According to DFT-PBEsol, the face-centered cubic Ir(110) surface (8.1 Å thick film) has an E_vac − E_F of 5.08 eV. As measured, the (110) surface of Ir (Fm-3m) has a work function of 5.42 eV (fcc, single crystal, (110) face, field emission retarding potential).
According to revPBE, Al3In (Pm-3m) has a volume per atom of 19.4 Å^3/atom.
At the PET-MAD-S 1.6+D3(BJ) (machine-learned potential) level, ordered In₁.₅Ga₀.₅O₃ (R3) shows a ΔH_mix relative to Ga₂O₃ (R-3c) and In₂O₃ (R-3c) of 18.82 meV atom⁻¹.
At the SevenNet-0 (machine-learned potential) level, a neutral Al antisite on the P site (next to 1 Al and 3 In) in InAl₂P₃ (P3m1) (24-atom supercell, referenced to the pure elements) shows a ΔE_f of 2.09 eV.
At the AM05 level, the ordered Ga₀.₇₅Al₀.₂₅N(11-20) surface (P3m1) (4.7 Å thick film) shows an E_vac − E_CBM of 3.87 eV.
At the PBEsol+U level, a neutral Fe vacancy in rokühnite (H₄FeO₂Cl₂) (simulation box of 36 atoms) shows a theoretical electronic gap between occupied and empty levels of 0.651 eV.
According to DFT (r2SCAN), the hexagonal NbSi₂(0001) surface (6.6 Å thick film) has an E_vac − E_F of 4.08 eV. When NbSi2 (P6222) is measured, the work function is 4.19 eV (298 K).
According to PET-MAD-S 1.6 (machine-learned potential), IrRhAl2 (P4/mmm) has a volume per atom of 13.4 Å^3/atom.
According to DFT-PBEsol, HfZrTi₂O₈ (C222) has a volume per atom of 12.7 Å^3/atom.
According to DFT (LDA), a neutral C antisite on the N site in Zr₂CN (P4/nmm) (simulation box of 32 atoms) has a DOS within ~0.4 eV of E_F of 0.201 states/eV per atom.
According to PET-OMAD-S (machine-learned potential), the (110) surface of chalcopyrite AgInS2 (I-42d) (6.2 Å film) has a surface formation energy of 0.40 J/m^2.
According to DFT (r2SCAN), W (Im-3m) has a volume per atom of 15.7 Å^3/atom. As measured, W (Im-3m) has a volume of 15.85 Å³/atom (diffraction).
At the DFT-PBE level, the (11-20) surface of GaInPSb (R3m) (8.5 Å film) shows a theoretical smallest direct gap of 1.099 eV.
According to HSE03, the AgHF₂(11-20) surface (R-3m) (5.6 Å thick film) has an ionization potential (IP) of 7.05 eV.
At the RPBE level, substitutional Ga on the Si site (site 1 of 2) in 6R-CaSi₂ (1 in every 16 substituted) shows a DOS within ~0.4 eV of E_F of 0.169 states/eV per atom.
At the hybrid DFT (HSE06) level, the CuPt-ordered Ga₀.₅Al₀.₅As(11-20) surface (R3m) (6.1 Å thick film) shows an E_vac − E_CBM of 4.69 eV.
At the DFT-PBEsol level, substitutional P on the C site (site 2 of 5) in CsBC₇ (Amm2) (14.3% P doping) shows a b lattice parameter of 5.331 Å, a lattice parameter c of 9.261 Å, an average of the 3 shortest interatomic distances from the doping site of 1.700 Å and a relative change in volume per atom of 12.71 %.
At the hybrid DFT (HSE06) level, a freestanding sheet of Ga₃Te₂S shows an E_vac − E_CBM of 3.24 eV.
According to SevenNet-l3i5 (machine-learned potential), substitutional Fe on the Co site in B20 CoSi (1 in every 16 substituted) has a substitution energy E_sub of 0.28 eV.
At the PBE+D3(BJ) level, a freestanding sheet of ordered Sn₀.₇₅Ge₀.₂₅Se₂ (P-3m1) (2 monolayers) shows an avg. NN distance r_NN of 2.650 Å, a thickness d from the bottommost to the topmost atom of 9.176 Å and an average layer-to-layer distance of 5.962 Å.
According to optB88-vdW, the LaSi₂NbO₈(100) surface (I-4m2) (3.4 Å thick film) has an ionization potential (IP) of 6.75 eV.
According to EAM (force field), the TaW₆(010) surface (Fmmm) (4.5 Å thick film) has a surface formation energy of 2.46 J/m^2.
At the DFT-PBE level, Nb₂VSn (Ama2) shows an average distance from Nb to its 14 nearest neighbors of 3.032 Å.
At the DFT-PBE level, tetragonal AgInSe₂ shows a theoretical electronic gap between occupied and empty levels of 0.025 eV.
According to DFT-PBEsol, the D1a MoNi₄(110) surface (12.2 Å thick film) (remark: doubtful: it includes the strain energy of another functional's geometry) has a surface formation energy of 2.89 J/m^2.
According to LDA+SOC, a freestanding sheet of MoSeTe (P6₃mc) (4 monolayers) (remark: doubtful) has an E_vac − E_F of 3.75 eV.
At the DFT-PBE level, the (010) surface of Ir5CoAl6 (Cmmm) (12.7 Å film) shows a surface formation energy of 1.79 J/m^2.
At the PET-OMAD-S (machine-learned potential) level, SnSi4Ge4C (Cm) shows a Voigt–Reuss–Hill shear modulus of 45.16 GPa, a Young's modulus (Voigt–Reuss–Hill average) of 114.7 GPa, a highest zone-center phonon frequency of the computed cell of 725.0 1/cm, a ΔH_mix relative to SnSi₄Ge₅ (Cm) and SnSi₄C₅ (Cm) of 140.5 meV atom⁻¹, a Hill-averaged Poisson ratio of 0.270 and a hardness (Vickers, empirical estimate) of 6.819 GPa.
At the DFT-PBE level, Al substituting for Si (4-fold site) in Sn2GeSi3N8 (Imm2) (1 in 6) shows a substitution energy E_sub of 0.00 eV.
According to PET-OMat-S (machine-learned potential), a neutral P vacancy (site 3 of 3) in InGa2P3 (P21) (24-atom cell, from the pure elements) has a ΔE_f of 3.04 eV.
According to PET-OMat-S (machine-learned potential), a neutral Zr vacancy in C14 ZrAl₂ (P6₃/mmc) (36-atom supercell, Al-rich conditions) has a ΔE_f of 1.39 eV.
At the hybrid DFT (HSE06) level, a sheet of BiSbTe3 (under +0.8% of biaxial strain in its plane) shows a theoretical largest eigenvalue gap in the neighborhood of the Fermi level of 1.096 eV and a theoretical electronic gap between occupied and empty levels of 1.096 eV.